Q: What does PBEsol give for FeNbSb half-Heusler (at 6 GPa)?
A: The compression modulus is 211 GPa.

Task: estimate the revTPSS result for Ba (Im-3m) (at 3 GPa).
Answer: cell volume per atom 48.2 Å³ per atom
When Ba (Im-3m) at ambient pressure is measured, the volume is 62.50 Å³/atom (5 K, diffraction).

Task: estimate the r2SCAN result for tetragonal Si2GeSn (P-4m2, No. 115) (-1.5% biaxial strain in the (001) plane).
Answer: unit-cell parameter a 4.020 Å, lattice parameter c 5.866 Å, density 4.335 g/cc, average nearest-neighbor distance 2.457 Å, shortest bond length from Si to its first coordination sphere 2.425 Å and longest Si bond length in the first coordination shell 2.555 Å

Q: What does r2SCAN give for tetragonal Ag2BC2 (I4/mmm, No. 139) (on the lattice of Sc2BC2)?
A: The average DOS within approximately ±0.2 eV of the Fermi level is 0.582 states/eV per atom, the direction-averaged ωp is 5.251 eV, the ab-plane unscreened plasma frequency is 5.850 eV, the c-axis unscreened plasma energy is 3.778 eV, the bulk resistivity × MFP, directional mean is 8.756 10⁻¹⁶ Ω m² and the in-plane ρλ product is 7.705 10⁻¹⁶ Ω m².

Task: estimate the PBEsol result for marcasite-type FeSe2 (Pnnm) (at 2 GPa).
Answer: cell volume per atom 15.7 Å³ per atom
Experimentally, FeSe2 (Pnnm) at ambient pressure has a volume of 16.52 Å³/atom (198 K, diffraction).

Q: What does PBEsol give for MgO (remark: without LO-TO splitting)?
A: The maximum zone-center phonon frequency (no LO-TO splitting) is 393 1/cm.
Measurements on MgO (Fm-3m) find a highest zone-centre phonon of 396 cm⁻¹ (rocksalt, single crystal, 300 K, infrared spectroscopic ellipsometry).

Task: estimate the PBEsol result for tetragonal CSiGe2 (P-4m2, No. 115).
Answer: E_f 0.50 eV per atom

Task: estimate the r2SCAN result for monoclinic Ta2AsP (Pc, No. 7) (remark: doubtful: it includes the strain energy of another functional's geometry).
Answer: TaP–TaAs mixing energy (I41md endmembers as reference) 19.08 meV/atom